Computed values

Formula	Symmetry	System	Functional	Remark	Result	lab value
B2 Mn1 Na2 O6	R$\bar{3}$	-	PBE+U	-	formation energy -2.4 eV per atom	-
ordered Ta$_{0.5}$Nb$_{0.5}$N	P$\bar{6}$m2	-	rSCAN	-	density of states within about 0.2 eV of the Fermi level 0.046 states/eV per atom	-
Pb2 S2 Te1 Zn1	I4mm	P = 4.5 GPa	PBE	-	calculated band gap 0.0 eV	-
Al3 O6 Y1	R3	-	LDA	doubtful: it includes the strain energy of another functional's geometry	formation energy -3.5 eV per atom	-
m-hafnium(IV) oxide	-	-	PBE0@PBE	-	calculated smallest direct gap 6.639 eV	smallest direct gap = 5.61 eV (monoclinic, powder, 300 K, diffuse reflectance)
HfTaC2	P4/mmm	-	LDA	-	formation energy -0.9 eV per atom	-
ordered RuGe$_{0.25}$Si$_{0.75}$	R3	ε_[0001] = +0.75%, uniaxial	r²SCAN	-	volume 13 Å³ per atom	-
ordered In$_{1.5}$Ga$_{0.5}$O$_3$	R3	-	SCAN	-	calculated smallest direct gap 1.786 eV	-
C1 Ge1 Si6	Cm	(100) in-plane biaxial strain of -3.6%	optB88-vdW	-	density of states within about 0.2 eV of the Fermi level 0.109 states/eV per atom; energy relative to the unstrained cell 31.41 meV/atom; mean in-plane stress, positive in tension -7.646 GPa	-
Mg1 Nb2 Se6	P4$_2$/mnm	-	LAK	-	density of states within about 0.4 eV of the Fermi level 0.249 states/eV per atom	-
Ge4 Pb1 Si3	P3m1	-	PET-OMAD-S (machine-learned potential)	-	lowest optical phonon at the zone centre (negative if imaginary) 31.37 cm⁻¹	-
B2 PdLi	-	(001) in-plane biaxial strain of +2%	r²SCAN	-	density of states within about 0.2 eV of the Fermi level 0.289 states/eV per atom; mean Fermi velocity 8.449 10⁵ m/s; energy relative to the unstrained cell 3.003 meV/atom; mean in-plane stress, positive in tension 1.897 GPa	-
hexagonal diamond elemental tin	P6$_3$/mmc	relaxed from P63/mmc	r²SCAN	-	density of states within about 0.2 eV of the Fermi level 0.030 states/eV per atom	-
Ge1 O8 Si1 Zr2	P$\bar{4}$m2	(100) in-plane biaxial strain of +1.5%	PET-OMat-S (machine-learned potential)	-	volume 25 Å³ per atom	-
Ge1 O3 Ti1	Pm$\bar{3}$m	-	r²SCAN	-	mean electron effective mass 0.29 electron masses	-
Au1 Co1 In1 Zr2	Cmmm	-	PBEsol	-	density 10.09 g/cm³; mean distance to the nearest neighbour 2.659 Å; lattice constant a 10.36 Å; lattice constant b 10.68 Å; lattice constant c 3.291 Å; mean distance from the Co site to its 9 nearest neighbours 2.678 Å	-
Fe2Co3Pt3	P4mm	-	RPBE	-	net magnetic moment 1.5 μB per atom	-
AgInClBr	Amm2	-	LDA (VWN)	doubtful	hole mass (harmonic mean over directions) 0.749 m_e	-
C4 Hf1 W1 Zr2	Cm	ε_[001] = -0.5%, uniaxial	PBEsol	-	volume 12 Å³ per atom	-
Al1 In1 Se3	P6$_3$/mmc	-	SevenNet-l3i5 (machine-learned potential)	-	shear modulus (Hill average) 18.12 GPa; Young's modulus (Hill average) 49.34 GPa; elastic constant C11 81.25 GPa; elastic constant C12 62.71 GPa; elastic constant C13 37.84 GPa; elastic constant C33 95.05 GPa	-
Hf2Rh	I4/mcm	-	PET-OMAD-S (machine-learned potential)	-	lowest optical phonon at the zone centre (negative if imaginary) 66.92 cm⁻¹	-
Fe1 La1 Ni4	P$\bar{6}$m2	(0001) in-plane biaxial strain of +0.75%	PBEsol	-	lattice constant a 5.006 Å; lattice constant c 3.898 Å; density 8.432 g/cm³; mean distance to the nearest neighbour 2.503 Å; shortest distance from Ni to its first shell of neighbours 2.424 Å; longest distance from Ni to its first shell of neighbours 2.509 Å	-
Mo1 Te4 Ti1	P$\bar{6}$m2	under +0.75% shear between [1$\bar{1}$00] and [11$\bar{2}$0]	LDA	-	calculated band gap 0.0 eV	-
Au1 In1 P2	R3m	-	PBEsol	-	volume 23 Å³ per atom	-
CuPt-ordered InGaP2	R3m	+1.5% biaxial strain in the (0001) plane	LDA	-	mean electron effective mass 0.08 electron masses	InGaP2 (partially ordered, R3m): electron mass = 0.08 m_e (film, from linear shift of interface free-electron to acceptor line in GaAs/InGaP2 heterostructure, magneto-photoluminescence)
B4 Sc1 Ta1	Pmmm	-1.5% biaxial strain in (001), no Poisson relaxation	PBEsol	-	density of states within about 0.2 eV of the Fermi level 0.112 states/eV per atom	-
Cr1 N3 Ta1 W1	P3m1	-	MACE-MPA-0 (machine-learned potential)	-	lowest optical phonon at the zone centre (negative if imaginary) 90.84 cm⁻¹	-
zinc silicon nitride (ZnSiN$_2$)	P3m1	ε_[0001] = +1%, uniaxial	PET-OMAD-S (machine-learned potential)	-	lowest optical phonon at the zone centre (negative if imaginary) 162.3 cm⁻¹	-
Ge3 S2 Se2 Sn1	Pm	-	r²SCAN	doubtful: it includes the strain energy of another functional's geometry	formation energy -0.3 eV per atom	-
Al1 Cr4 Li1 S8	F$\bar{4}$3m	-	PBE	-	hole mass (harmonic mean over directions) 2.289 m_e; largest spin moment on one atom 2.910 μB	-
Al1 B1 N1 P1	P$\bar{6}$m2	ε_[11$\bar{2}$0] = -4.5%, uniaxial	LDA	-	energy relative to the unstrained cell 36.43 meV/atom; uniaxial stress, positive in tension -18.66 GPa	-
Al2 O5 Si1	C2/c	-	rSCAN	doubtful: it includes the strain energy of another functional's geometry	formation energy -3.2 eV per atom	Al2 O5 Si1 (sillimanite, Pnma): formation enthalpy = -2589.1 kJ/mol